In the lab, LiH (Fm-3m) shows a volume of 8.45 Å³/atom (diffraction). Within DFT (PBE), B1 lithium hydride is found to have a volume of 8 Å³/atom. Within SevenNet-0 (machine-learned potential), orthorhombic ordered KTa0.5Nb0.5S3 (space group Pmm2) (remark: doubtful: it relaxed to a cell whose proportions differ from the given one's by over 8%) is found to have a volume of 27 Å³/atom. Within PET-OMAD-S (machine-learned potential), monoclinic GeC (germanium carbide) (space group Cm) (-1.2% [010] uniaxial strain) is found to have a volume of 12 Å³/atom. When unstrained NiCrO4 (Cmcm) is measured, the volume is 11.57 Å³/atom (diffraction). Within r2SCAN meta-GGA, NiCrO4 (space group Cmcm) (-1% uniaxial strain along [100]) is found to have a volume of 11 Å³/atom. monoclinic LiZnGa2 (space group P2/m) was studied in DFT (PBEsol), where its volume equals 15 Å³/atom. Within DFT (PBEsol), In3GaO6 (space group R3) (+2.4% biaxial strain in the (11-20) plane) is found to have a volume of 12 Å³/atom. Within DFT (PBEsol), orthorhombic Hg3Sb (space group Pmmm) is found to have a volume of 25 Å³/atom. Cu2GaAlSe4 (space group I-4) was studied in PBEsol+D3, where its volume equals 21 Å³/atom. Within PBE+D3(BJ), trigonal HfSnS2Te2 (space group P3m1) (+1% isotropic strain within the (0001) plane) is found to have a volume of 27 Å³/atom. Within PET-OMat-S (machine-learned potential), FeCoNi6 (space group P4/mmm) is found to have a volume of 11 Å³/atom. tetragonal SnMgO2 (space group P4/nmm) was studied in DFT-LDA, where its volume equals 16 Å³/atom. ZrTe2 (space group P-3m1) (+0.75% biaxial strain in the (0001) plane) was studied in PBE+D3(BJ), where its volume equals 29 Å³/atom.